First-principles data

Compound, Symmetry, System, Method, Remark, Result, expt.
thortveitite-type Sc2Ge2O7, -, "substitutional Cu impurity at the Ge site, 16.7% Cu-doped", DD-r²SCANH, -, theoretical widest gap near the Fermi level 3.606 eV; theoretical gap between filled and empty levels 3.337 eV; net spin moment of the cell 1 μB; largest spin moment on one atom 0.401 μB, -
monoclinic AlNbO4, C2/m, -, GW (G₀W₀@r²SCAN), -, theoretical widest gap near the Fermi level 5.678 eV; theoretical gap between filled and empty levels 5.678 eV, -
alpha-Ga2O3, -, "substitutional P impurity at the O site, 1/24 substitution", HSE06 hybrid DFT, -, theoretical widest gap near the Fermi level 1.711 eV; theoretical gap between filled and empty levels 1.711 eV; net spin moment of the cell 1 μB; largest spin moment on one atom 0.379 μB, "undoped Ga2O3 (α, corundum, R-3c): band gap 5.1 eV"
InAuBa2O4, "P4/mmm, tetragonal", "substitutional Hg impurity at the Au site, 1/4 substitution", optB86b-vdW, -, theoretical widest gap near the Fermi level 0.640 eV; theoretical gap between filled and empty levels 0.000 eV, -
ZrHf3O8, "C2/m, monoclinic", "substitutional vanadium impurity at the Hf site (site 1 of 2), 1/12 substitution", HSE06 hybrid DFT, -, theoretical widest gap near the Fermi level 3.229 eV; theoretical gap between filled and empty levels 3.229 eV; net spin moment of the cell 1 μB; largest spin moment on one atom 0.881 μB, -
BiNaCs2Cl6, "Fm-3m, cubic", "substitutional I impurity at the Cl site, 1/18 substitution", DFT (PBEsol), -, theoretical widest gap near the Fermi level 3.472 eV; theoretical gap between filled and empty levels 3.472 eV, "undoped BiNaCs2Cl6 (Fm-3m): optical gap 3.1 eV (powder, diffuse reflectance)"
VMo2WTe8, "P-6m2, hexagonal", "substitutional Cr impurity at the W site, 1/4 substitution", B1WC, doubtful, theoretical widest gap near the Fermi level 0.594 eV; theoretical gap between filled and empty levels 0.594 eV; net spin moment of the cell 4 μB; largest spin moment on one atom 2.422 μB, -
FeTlNa2O4, "P2/m, monoclinic", "substitutional Al impurity at the Tl site, 1/4 substitution", r²SCAN0, -, theoretical widest gap near the Fermi level 4.160 eV; theoretical gap between filled and empty levels 4.160 eV; net spin moment of the cell 0.000 μB; largest spin moment on one atom 4.249 μB, -
fergusonite TaYO4, "C2/c, monoclinic", "substitutional La impurity at the Y site, 25% La-doped", revPBE0, -, theoretical widest gap near the Fermi level 6.480 eV; theoretical gap between filled and empty levels 6.480 eV, undoped TaYO4 (C2/c): band gap 5.0 eV (transmittance)
Zn3MgO4, "Pmc2_1, orthorhombic", "substitutional P impurity at the O site (site 3 of 4), 1/16 substitution", HSE06 hybrid DFT, doubtful, theoretical widest gap near the Fermi level 0.883 eV; net spin moment of the cell 0.500 μB; largest spin moment on one atom 0.150 μB, "Mg0.25Zn0.75O (alloy, wurtzite, P63mc): band gap 3.8 eV (film, 300 K, optical absorption)"
NbCu2KSe4, "Pm, monoclinic", "substitutional Ni impurity at the Cu site (site 2 of 2), 1/8 substitution", HSE06+SOC, -, "theoretical widest gap near the Fermi level 2.526 eV; theoretical gap between filled and empty levels 2.526 eV; net spin moment of the cell 0.990 μB; largest spin moment on one atom 0.943 μB; largest orbital moment on one atom, in size 0.227 μB", -
CdI2-type SiS2, -, "substitutional Ni impurity at the Si site, 1/9 substitution", DFT-LDA, -, theoretical widest gap near the Fermi level 0.948 eV; theoretical gap between filled and empty levels 0.948 eV, -
PdCl2, -, "neutral Pd on the Cl site in a sheet, 36-atom supercell", HSE06 hybrid DFT, -, theoretical widest gap near the Fermi level 1.270 eV; theoretical gap between filled and empty levels 1.270 eV; net spin moment of the cell 1 μB; largest spin moment on one atom 0.234 μB, -
Ruddlesden-Popper SnBa2O4, -, "substitutional Pb impurity at the Sn site, 1/5 substitution", B1WC, -, theoretical widest gap near the Fermi level 3.707 eV; theoretical gap between filled and empty levels 3.707 eV, -
InBaLiCl6, "P312, trigonal", "neutral interstitial O, 27-atom supercell", DD-PBE0, -, theoretical widest gap near the Fermi level 6.337 eV; theoretical gap between filled and empty levels 6.337 eV, -
Ga2Ca3P4, "C2/c, monoclinic", "substitutional Pb impurity at the Ga site, 12.5% Pb-doped", HISS, doubtful, theoretical widest gap near the Fermi level 0.653 eV, -